Formula & Space group & System & experiment & Functional & Remark & Average volume per atom [Å^3/atom] \\
\hline
CuCdGaS3 & Cm & -3% biaxial strain in the (001) plane & - & r²SCAN & - & 20.1 \\
YTiNO$_{2}$ & I2$_{1}$2$_{1}$2$_{1}$, No. 24 & - & - & MACE-MPA-0 (machine-learned potential) & - & 11.9 \\
SnTaNbS$_{4}$O$_{2}$ & Cm, No. 8 & - & - & SevenNet-0 (machine-learned potential) & - & 20.5 \\
V2Ru3Zn & P4/mmm & - & - & HSE06 & - & 13.3 \\
LaAuGe & P$\bar{6}$m2, No. 187 & - & LaAuGe (P63mc): volume = 23.45 Å³/atom (diffraction) & optB86b-vdW+U & - & 23.8 \\
zinc-blende ZnSe & F-43m & -3% uniaxial strain along [001] & unstrained ZnSe (F-43m): volume = 22.55 Å³/atom (diffraction) & PBEsol & - & 22.2 \\
LiTiPtIn & F$\bar{4}$3m, No. 216 & - & - & PBEsol & - & 15.5 \\
Na$_{2}$InSbIBr$_{5}$ & P1, No. 1 & - & - & LDA & - & 32.0 \\
BeCd4SSe4 & R3m & - & - & r2SCAN+D4+SOC & - & 25.5 \\
Sc$_{2}$SeS & R$\bar{3}$m, No. 166 & - & - & optB88-vdW & - & 19.1 \\
In$_{2}$Ga$_{3}$Al$_{2}$P$_{7}$ & R3m, No. 160 & - & - & r²SCAN & - & 21.9 \\
TiPtCoAl & F-43m & - & - & PBEsol & not the ground state & 13.6 \\
RbAuSe$_{2}$ & P4/mbm, No. 127 & - & - & PBEsol & - & 29.0 \\
Ti$_{4}$GaGe & P4/mmm, No. 123 & - & - & MACE-MPA-0 (machine-learned potential) & - & 16.1 \\
SrCaGe$_{2}$Se$_{4}$ & P2/m, No. 10 & biaxially strained by -1.2% in the (001) plane & - & optB88-vdW & - & 25.7 \\
Ga2STe2 & Imm2 & - & - & r2SCAN+D4 & - & 28.5 \\
PtCoO$_{2}$ & R$\bar{3}$m, No. 166 & at 5 gigapascals & - & SevenNet-l3i5 (machine-learned potential) & - & 10.4 \\
Hf$_{2}$SiGe & Amm2, No. 38 & - & - & PET-OMAD-S (machine-learned potential) & - & 17.3 \\
HfMoSi & P-62m & - & - & MS2 & - & 16.2 \\
Zn6InSn & P-6m2 & - & - & MACE-MPA-0 (machine-learned potential) & - & 18.6 \\
K$_{2}$TlInO$_{4}$ & P2/m, No. 10 & - & - & MACE-MPA-0+D3(BJ) (machine-learned potential) & - & 15.3 \\
YAgS$_{2}$ & P2$_{1}$2$_{1}$2$_{1}$, No. 19 & - & - & PET-OMat-S (machine-learned potential) & - & 22.3 \\
PdNiGe & P4/nmm & +1% uniaxial strain along [110] & - & HSE06 & - & 13.5 \\
SrK2O2 & C2/m & - & - & rVV10 & - & 22.9 \\
magnesium hexafluorostannate & Fm$\bar{3}$m, No. 225 & at 16 gigapascals & - & PBEsol & - & 13.4 \\
Hg$_{3}$BiClI$_{2}$ & Pm, No. 6 & - & - & PBEsol+SOC & - & 36.2 \\
Sr4Ag & Pm-3m & - & - & WC & - & 43.6 \\
W$_{5}$NbRh$_{2}$ & P$\bar{4}$m2, No. 115 & - & - & PBEsol & - & 15.5 \\
CaAuO$_{2}$ & C2/m, No. 12 & - & - & PBEsol+D3 & - & 13.7 \\
Ca$_{6}$ZrSe$_{8}$ & Fm$\bar{3}$m, No. 225 & - & - & vdW-DF3-opt1 & - & 26.3 \\
Sr$_{2}$PdAl$_{3}$ & P$\bar{6}$m2, No. 187 & - & - & HSE06 & - & 26.4 \\
ScNi$_{5}$ & F$\bar{4}$3m, No. 216 & biaxially strained by +0.8% in the (111) plane & unstrained ScNi5 (P6/mmm): volume = 12.34 Å³/atom (diffraction) & HSE06 & - & 12.2 \\